First-principles data

Q: What does r²SCAN+U give for Mn7SiO12 (I41/acd)?
A: The bulk modulus B is 183 GPa.

Q: What does B3LYP give for TaMn2 (P63/mmc, no. 194)?
A: The Ta spin magnetic moment ms is 0.06 μ_B and the Mn spin magnetic moment ms is 3.62 μ_B.

Q: What does r²SCAN0 give for Na3Sn2ClF6 (R-3c, no. 167)?
A: The V/N is 16.8 Å³/atom.

Q: What does PBE give for rock-salt CrN (Fm-3m)?
A: The Cr spin magnetic moment ms is 2.05 μ_B.
Experiment gives it an ordered moment of 2.4 μB (for Cr, in the orthorhombic phase below the Néel point, by neutron diffraction).

Task: estimate the SCAN result for C14 ScOs2.
Answer: magnetic moment 0.00 μB/atom

Q: What does r²SCAN0 give for cubic strontium titanate (Pm-3m, no. 221)?
A: The calculated electronic band gap is 4.45 eV.
In experiments on it, the band gap is 3.2 eV (bulk).

Task: estimate the vdW-DF2 result for cubic copper nitride.
Answer: calculated Eg^dir 1.24 eV
Experiment gives Cu3N (Pm-3m) a smallest direct gap of 1.79 eV (direct Tauc gap, N-rich film sputtered in pure N2 at 3.5 Pa, surface oxidised, transmission).

Q: What does r²SCAN, harmonic give for monoclinic cupric oxide (C2/c, no. 15) (remark: with Born charges and ε∞ in PBEsol+U)?
A: The highest vibrational frequency at Γ including longitudinal-transverse optical splitting is 616 cm-1.

Task: estimate the r²SCAN+D3 result for Zr2Ga (I4/mcm, no. 140).
Answer: lattice parameter along the a axis 6.660 Å and lattice parameter c 5.416 Å
In the lab, it shows a = 6.712, c = 5.443 Å (CuAl2 type).

Q: What does PBE+U give for dicalcium ferrite (Pnma, no. 62)?
A: The bulk modulus B is 122 GPa.

Q: What does r²SCAN+D4 give for Tl2TeBr6 (P4/mnc, no. 128)?
A: The V/N is 33.3 Å³/atom.
Experimentally, it has a volume of 33.10 Å³/atom (diffraction).

Task: estimate the LDA result for cementite (iron carbide).
Answer: magnetic moment 0.22 μB/atom
Measurements on it find a saturation moment per atom of 1.2 μB (cementite, 291 K, average per Fe atom at 18 C).

Q: What does optB88-vdW give for cubic perovskite cesium tin chloride?
A: The calculated Eg^dir is 0.91 eV.
When it is measured, the band gap is 2.83 eV (cubic perovskite, powder, 300 K, UV-visible diffuse reflectance).

Q: What does r2SCAN give for alpha-manganese arsenide (P63/mmc, no. 194)?
A: The V/N is 17.4 Å³/atom.
In the lab, MnAs (Pnma) shows a volume of 16.73 Å³/atom (diffraction).

Q: What does BEEF-vdW give for bismuth copper oxyselenide (P4/nmm, no. 129)?
A: The V/N is 18.3 Å³/atom.

Q: What does optB88-vdW give for cubic cesium silver bismuth bromide?
A: The lattice parameter along the a axis is 11.327 Å.
Measurements on it find a = 11.271 Å.

Q: What does r2SCAN give for spinel CdIn2O4 (Fd-3m)?
A: The V/N is 13.9 Å³/atom.
When it is measured, the volume is 13.75 Å³/atom (diffraction).

Task: estimate the revPBE result for LaCoGe3 (I4mm, no. 107).
Answer: magnetic moment 0.00 μB/atom

Task: estimate the revPBE+D3 result for α-Sm (R-3m) (remark: 4f moments left out).
Answer: magnetic moment 0.00 μB/atom

Task: estimate the r²SCANh result for KSi2P3 (C2/c).
Answer: lattice parameter along the a axis 10.167 Å, cell parameter along the b axis 10.166 Å, lattice parameter c 21.119 Å and β 96.93 °

Task: estimate the r²SCANh result for gadolinium aluminate perovskite (Pnma, no. 62).
Answer: lattice parameter along the a axis 5.298 Å, cell parameter along the b axis 7.429 Å and lattice parameter c 5.236 Å
Measurements on it find a = 5.305, b = 7.449, c = 5.254 Å (295 K, diffraction, on the paper's own axes).

Task: estimate the B3LYP result for sodium metaborate (R-3c, no. 167).
Answer: lattice parameter along the a axis 11.908 Å and lattice parameter c 6.592 Å
When NaBO2 (R-3c) is measured, a = 11.93, c = 6.46 Å.

Task: estimate the vdW-DF2 result for β-tungsten oxide (W10O29).
Answer: W spin magnetic moment ms 0.00 μ_B

Task: estimate the r²SCAN+rVV10 result for sodium tungstate (Fd-3m, no. 227).
Answer: static εr 5.4
Experiment gives it a static permittivity of 5.6 (powder, microwave dielectric measurement at 13.1 GHz).